| Crystal | Symmetry | Method | Remark | Result | experiment |
|---|---|---|---|---|---|
| Li2AgPb | F-43m | r2SCAN | - | CIELAB lightness 55; CIE 1976 a* coordinate 41; b* value -20; C*$_{ab}$ 46 | - |
| Ca3Ni4Si4N3 | I4/mmm | r2SCAN | - | elastic shear modulus 61.4 GPa; Young's modulus 159 GPa; ν 0.30; mass density 4.38 g/cm3; bulk modulus B 129 GPa; A$_{U}$ 0.86 | - |
| PtRhTe$_{2}$ | R3m | r2SCAN+rVV10 | - | 450 nm reflectance 59 %; 550 nm reflectance 62 %; 633 nm reflectance 57 %; 650 nm reflectance 57 % | - |
| CsErP$_{2}$O$_{7}$ | P2$_{1}$/c | r2SCAN shifted to the HSE06 gap | - | static index of refraction (electronic only) 1.59; optical permittivity ε$_{opt}$ 2.52; index of refraction at 589 nm 1.60; long-wavelength birefringence 0.017; Δn at 589 nm 0.018; V$_{d}$ 73 | - |
| TaV$_{3}$Ga$_{2}$C$_{2}$ | P3m1 | r2SCAN | - | bare intraband plasma frequency ħω_p 3.86 eV; minimum principal-axis bare plasma energy ħω_p,min 2.45 eV; lowest plasmon energy 20.54 eV; α$_{s}$ (opaque sample) 47 %; fraction of daylight transmitted by a 10-nm-thick film 22 %; bandwidth of hyperbolic dispersion 0.00 eV | - |
| Ba$_{2}$Co$_{2}$Ge$_{2}$N | P$\bar{1}$ | r2SCAN | - | mean net atomic charge of Ba from Bader analysis 1.25 e; mean net atomic charge of Co from Bader analysis 0.02 e; mean net atomic charge of Ge from Bader analysis -0.62 e; mean net atomic charge of N from Bader analysis -1.30 e | - |
| Sr$_{4}$Ca$_{3}$Zn$_{2}$ | C2/m | r2SCAN | - | C$_{11}$ 25.0 GPa; C$_{12}$ 12.0 GPa; C$_{13}$ 13.4 GPa; C$_{22}$ 26.7 GPa; C$_{23}$ 11.4 GPa; C$_{33}$ 27.7 GPa | - |
| Cs$_{3}$NdDy$_{2}$Te$_{6}$ | C2/m | r2SCAN+rVV10 | - | Dy–Te nearest-neighbor distance 3.10 angstrom; Nd–Te nearest-neighbor distance 3.18 angstrom; Cs–Te nearest-neighbor distance 3.74 angstrom | - |
| Pd$_{3}$Se$_{2}$ | Cmcm | r2SCAN | metallic, and in good metals electrons carry most of the heat | Pugh's ductility index (B/G) 4.17; longitudinal wave speed c$_{L}$ 4.28 km s⁻¹; transverse sound velocity 1.83 km s⁻¹; Debye-averaged speed of sound 2.06 km s⁻¹; Debye temperature θ$_{D}$ 238 K; κ$_{L}$,min 0.66 W m-1 K-1 | - |
| In$_{15}$SnO$_{24}$ | C2 | r2SCAN | metallic, and in good metals electrons carry most of the heat | Pugh's ductility index (B/G) 2.69; longitudinal wave speed c$_{L}$ 5.97 km s⁻¹; transverse sound velocity 2.98 km s⁻¹; Debye-averaged speed of sound 3.34 km s⁻¹; Debye temperature θ$_{D}$ 421 K; κ$_{L}$,min 1.2 W m-1 K-1 | - |
| Zr$_{5}$FeSn$_{3}$ | P6$_{3}$/mcm | r2SCAN | - | mean atomic volume 21.2 Å3/atom | - |
| TiV$_{2}$Mo$_{2}$ | Cmcm | r2SCAN | - | plasma frequency 5.22 eV; RMS Fermi velocity 3.93 ×10⁵ m/s; resistivity–mean free path product (ρλ) 7.59 ×10⁻¹⁶ Ω m²; smallest principal plasma frequency 4.01 eV; largest principal value of ω$_{p}$ 6.06 eV; ρλ along the most favorable axis 5.86 ×10⁻¹⁶ Ω m² | - |
| Zr$_{3}$PdO | Cmcm | r2SCAN | - | N(E$_{F}$) 0.52 per eV per atom | - |
| TiMnAs | Pnma | r2SCAN | - | ρ × λ (worst axis) 51.0 ×10⁻¹⁶ Ω m²; charge-current spin polarization P$_{j}$ -40 % | - |
| Zr$_{2}$RhGa$_{2}$ | P4/mbm | r2SCAN | - | 450 nm reflectance 53 %; 550 nm reflectance 52 %; 633 nm reflectance 48 %; 650 nm reflectance 48 % | - |
| RaAg6F12 | R-3m | r2SCAN | - | mean net atomic charge of Ag from Bader analysis 1.08 e; mean net atomic charge of Ra from Bader analysis 1.76 e; mean net atomic charge of F from Bader analysis -0.69 e | - |
| AlSb (aluminium antimonide) | P4$_{2}$/mnm | r2SCAN with spin–orbit coupling | - | spin splitting ΔE$_{VB}$ 0.00 meV; valence-band spin-splitting coefficient α 0.00 eV Å; conduction-band spin splitting 0.00 meV; linear spin-splitting coefficient of the conduction band 0.00 eV Å | - |
| KMo$_{2}$S$_{4}$ | P2 | r2SCAN shifted to the HSE06 gap | - | calculated absorption onset relative to the band gap 0.45 eV; photon energy at which the direct absorption coefficient reaches 10 μm⁻¹ 1.18 eV; coefficient of direct absorption for 589 nm light 7.0 per μm; photovoltaic efficiency limit of a 0.5 μm film from direct optical transitions 16.1 % | - |
| Rb$_{2}$VTe$_{3}$ | P$\bar{1}$ | r2SCAN+rVV10 shifted to the HSE06 gap | - | calculated absorption onset relative to the band gap 0.04 eV; photon energy at which the direct absorption coefficient reaches 10 μm⁻¹ 1.93 eV; coefficient of direct absorption for 589 nm light 12 per μm; photovoltaic efficiency limit of a 0.5 μm film from direct optical transitions 28.3 % | - |
| Ni$_{2}$Pt$_{3}$Cu$_{4}$ | C2/m | r2SCAN | - | mean Bader atomic volume of nickel 10.6 Å^3; mean Bader atomic volume of platinum 17.1 Å^3; mean Bader atomic volume of copper 10.6 Å^3 | - |
| PbMgS$_{2}$ | R$\bar{3}$m | HSE06 | - | calculated E$_{g}$ (direct) 2.04 eV; calculated band gap with SOC 1.15 eV; calculated lowest direct bandgap including spin-orbit interaction 1.70 eV | - |
| Tl$_{3}$AgI$_{5}$ | P$\bar{6}$2c | r2SCAN+rVV10 | - | mean atomic volume 34.7 Å3/atom | volume 35.44 Å³/atom (diffraction) |
| Ca$_{3}$ScSn$_{12}$ | P4/mmm | r2SCAN | - | CIELAB lightness 92; CIE 1976 a* coordinate -1; b* value 3; C*$_{ab}$ 3 | - |
| ZnBeSi$_{2}$N$_{4}$ | I$\bar{4}$ | r2SCAN | - | hydrostatic pressure coefficient of the energy gap 2.2 meV/GPa; calculated ∂E$_{g}$/∂(ln V) -0.48 eV; calculated derivative of the smallest direct gap with respect to ln V -0.49 eV; bulk modulus B 224 GPa | - |